First-principles data

[r2SCAN+rVV10] monoclinic Al2Ga4SbPAs4 (Cm): energy of formation = -0.44 eV per atom
[GLLB-SC] 2H-gallium monophosphide, under +3% shear between [1-100] and [0001]: calculated smallest direct gap = 2.163 eV [experiment: GaP (P63mc): band gap 2.19 eV (nanostructure, film, 10 K, photoluminescence excitation)]
[PET-OMat-S (machine-learned potential)] hexagonal TaMoC2 (P-6m2), under +4.5% shear between [0001] and [11-20]: energy relative to the unstrained cell = 11.25 meV/atom, shear stress = 7.218 GPa
[LDA] trigonal CsTlTaCl6 (P3m1), biaxially strained by +3% in the (0001) plane: calculated band gap = 0.00 eV
[rev-vdW-DF2] monoclinic Bi2Te3 (dibismuth tritelluride) (C2/m), 0.5 GPa: longest distance from Bi to its first shell of neighbours = 3.368 Å, change in volume = -1.848 %
[WC] NbWMo6 (P4/mmm): density of states within about 0.2 eV of the Fermi level = 0.527 states/eV per atom
[r2SCAN] tetragonal U2Rh2Sn (P4/mbm): density of states within about 0.2 eV of the Fermi level = 1.299 states/eV per atom, spin polarisation near the Fermi level = 50.66 %, largest spin moment on one atom = 1.813 μB [experiment: ordered moment 0.5 μB (single crystal, for U, single-crystal neutron diffraction)]
[optB88-vdW] hexagonal YRu3Si2 (P6/mmm), biaxially strained by +1% in the (10-10) plane (remark: doubtful): density of states within about 0.2 eV of the Fermi level = 0.950 states/eV per atom
[PBEsol] hexagonal CeAuGe (P6_3mc): spin polarisation near the Fermi level = 86.08 %, largest spin moment on one atom = 0.805 μB [experiment: ordered moment 1.05 μB (for Ce, 1.5 K, neutron powder diffraction)]
[PBEsol+DMFT] tetragonal Co9InSn2 (P4/mmm): largest lasting moment of a d shell in the paramagnet = 1.008 μB, largest instantaneous moment of a d shell = 1.626 μB, mass enhancement of the quasiparticles = 2.679
[PBEsol] cubic K3NaNb4O12 (Im-3m) (remark: doubtful): hole mass (harmonic mean over directions) = 1.481 m_e
[PET-MAD-S 1.6 (machine-learned potential)] trigonal In3AlN2As2 (P3m1) (remark: doubtful: the cell is unstable against strain in DFT): elastic constant C44 = 28.59 GPa, Poisson's ratio (Hill average) = 0.378, Vickers hardness (empirical estimate) = 3.381 GPa
[mBEEF] trigonal HgBi2 (P-3m1): volume = 32.8 Å³ per atom
[r2SCAN] tetragonal SnInO4 (I-4m2): density of states within about 0.2 eV of the Fermi level = 1.107 states/eV per atom
[PET-OMat-S (machine-learned potential)] orthorhombic Zn3HgSe2Te2 (Amm2): bulk modulus = 45 GPa
[PBEsol+DMFT] Ti2S3Te (P3m1): largest lasting moment of a d shell in the paramagnet = 0.100 μB, largest instantaneous moment of a d shell = 1.519 μB, mass enhancement of the quasiparticles = 1.065
[PET-OMAD-S (machine-learned potential)] monoclinic La2InSi2 (C2/m): shear modulus (Hill average) = 27.38 GPa, Young's modulus (Hill average) = 71.46 GPa, Poisson's ratio (Hill average) = 0.305, longitudinal speed of sound in a polycrystal = 4.029 km/s, transverse speed of sound in a polycrystal = 2.134 km/s, elastic Debye temperature = 243.5 K
[HSE06] CuBC4N4 (P-43m), +2% biaxial strain in the (110) plane, other dimensions held: mean distance to the nearest neighbour = 1.285 Å, shortest distance from C to its first shell of neighbours = 1.153 Å, longest distance from C to its first shell of neighbours = 1.154 Å
[PBEsol] rhombohedral Ir2AgCu4 (R3m): volume = 13.1 Å³ per atom
[SCAN] MgZnPI (Pmm2) (remark: doubtful: it includes the strain energy of another functional's geometry): energy of formation = -0.67 eV per atom
[r2SCAN+rVV10+SOC] hexagonal SrMg6Zn4 (P-6m2): energy of formation = -0.13 eV per atom
[rVV10] hexagonal BTe3O3F15 (P6_3/m), biaxially strained by -3% in the (0001) plane: volume = 13.7 Å³ per atom [experiment: unstrained BTe3O3F15 (P63/m): volume 15.40 Å³/atom (diffraction)]
[HSE03] HfNbTe4 (P-3m1): density of states within about 0.4 eV of the Fermi level = 0.389 states/eV per atom
[rev-vdW-DF2] PtSi2O4 (P21/c) (remark: doubtful: two programs disagree under rev-vdW-DF2): calculated band gap = 0.76 eV